F6Li2Nb (P-31m) by DFT-HSE06 => calculated minimum direct band gap 2.28 eV
PdGaS3 (Imm2) by r2SCAN+rVV10 => calculated minimum direct band gap 0.94 eV
NO5ScY2Zr (R3m) by DFT-HSE06 => calculated minimum direct band gap 3.27 eV
GeLi2O6Rh (Pnn2) by DFT-HSE06 => calculated minimum direct band gap 1.47 eV
AgS2Sc (I41md) by DFT-HSE06 => calculated minimum direct band gap 2.56 eV, calculated energy gap including spin-orbit interaction 1.52 eV
N4Si2V (P63/mmc) by DFT-r2SCAN => calculated minimum direct band gap 0.82 eV
CuMoO4 (Cmcm) by DFT-HSE06 => calculated minimum direct band gap 3.71 eV
FeO5RuSc (C2/m) by r2SCAN+U => calculated minimum direct band gap 0.12 eV
CsF4Pd (C2/c) by DFT-HSE06 => calculated minimum direct band gap 2.50 eV
N2NaTa (R-3m) by DFT-HSE06 => calculated minimum direct band gap 2.92 eV
F6Hg2Xe (Cmce) by DFT-HSE06 => calculated minimum direct band gap 2.42 eV
MnFe6In4AlO18 (Amm2) by r2SCAN+U+rVV10 => calculated minimum direct band gap 1.89 eV
cubic La2O3 by DFT-HSE06 => calculated minimum direct band gap 5.09 eV, calculated energy gap including spin-orbit interaction 4.91 eV; vs measured: La2O3 (C-form, Ia-3): optical gap 5.6 eV (film, onset of strong absorption, UV absorption edge)
NiO4Pr2 (P42/ncm) by r2SCAN+U (remark: 4f levels left out) => calculated minimum direct band gap 2.94 eV
Br2CdCl3 (P-1) by DFT-HSE06 => calculated minimum direct band gap 2.60 eV, calculated energy gap including spin-orbit interaction 2.51 eV
Cs2AgInCl6 double perovskite (Fm-3m) by HSEsol => calculated minimum direct band gap 2.33 eV, calculated energy gap including spin-orbit interaction 2.31 eV, volumetric mass density 4.14 g/cc, ΔE vs. competing phases -12 meV/atom
C2MnO6Sr (P21) by r2SCAN+U => calculated minimum direct band gap 4.23 eV
MgMo2N4Zn (P-3m1) by DFT-HSE06 => calculated minimum direct band gap 2.59 eV
B12MgSi2 (Cmc21) by DFT-HSE06 => calculated minimum direct band gap 2.86 eV
BeSiN2 (P-4m2) by DFT-HSE06 => calculated minimum direct band gap 4.92 eV
Bi2Mg8Te5 (P3m1) by DFT-HSE06 => calculated minimum direct band gap 1.13 eV
CdAlGeAs3 (Cc) by r2SCAN+rVV10 => calculated minimum direct band gap 0.26 eV
Ge2SSe (Pmn21) by rev-vdW-DF2 => calculated minimum direct band gap 0.87 eV; vs measured: Ge2SSe (alloy, Pnma): smallest direct gap 1.38 eV (polarised absorption and photoreflectance)
F8HfSi (Pca21) by r2SCAN+rVV10 => calculated minimum direct band gap 7.15 eV
monazite-type CaO4Se by DFT-HSE06 => calculated minimum direct band gap 5.85 eV, calculated energy gap including spin-orbit interaction 5.85 eV
spinel MgSc2Se4 (Fd-3m) by DFT-HSE06 => calculated minimum direct band gap 2.02 eV, calculated energy gap including spin-orbit interaction 1.86 eV; vs measured: optical gap 2.3 eV (a weak edge, below a stronger one near 2.8 eV, at 295 K, from a Tauc plot of absorption, on a powder), band gap 2.3 eV (powder, optical absorption)
BaNaO6ReTa (F-43m) by DFT-HSE06 => calculated minimum direct band gap 1.49 eV, volumetric mass density 8.15 g/cc, ΔE vs. competing phases 28 meV/atom
YRhTiO5 (Pbam) by r2SCAN+rVV10 => calculated minimum direct band gap 1.46 eV
B2O3 (Cc) by DFT-HSE06 => calculated minimum direct band gap 8.22 eV
F5K3Sr (P21/m) by DFT-r2SCAN => calculated minimum direct band gap 6.44 eV
O7P2Si (P21) by DFT-HSE06 => calculated minimum direct band gap 7.96 eV
MgO3Zn2 (Cc) by DFT-r2SCAN => calculated minimum direct band gap 2.03 eV; vs measured: MgO3Zn2 (alloy, P63mc): band gap 3.99 eV (film, optical transmission)